Computed values

Formula & Space group & System & Theory & Remark & Result & experiment \\
\hline
clinopyroxene MgGeO3 & C2/c & - & HSE06 & - & calculated E_g 4.61 eV & MgGeO3 (Pbca): optical gap = 5.68 eV (polycrystal, 295 K, diffuse reflectance) \\
VUC2 & Pnma & - & r2SCAN+rVV10 & - & E_f -0.49 eV per atom & - \\
ordered Hg0.5Cd0.5S (100) surface & I-42d & - & r2SCAN+rVV10 & - & surface energy 0.51 J/m2 & - \\
HfTiRu2 & P4/mmm & - & r2SCAN & 45% if the elements aren't told apart & largest {hkl} Wulff area fraction 29 % & - \\
hübnerite (WMnO4) & - & - & r2SCAN & - & magnetization M 0.00 Bohr magnetons per atom & - \\
GaIn24Sc7S48 & R3 & - & r2SCANh & - & calculated E_gap with SO coupling 2.32 eV; density ρ 4.46 g/cm3; formation energy with respect to competing phases 46 meV/atom & - \\
SrMoO3 & Pnma & - & r2SCAN & - & average volume per atom 12.6 Å3/atom & - \\
AgPd2Ca & I4/mmm & Va_Pd (q = 0) center, μ_Pd at the Pd-rich limit & PBEsol & - & defect formation enthalpy ΔH_f 0.87 eV & - \\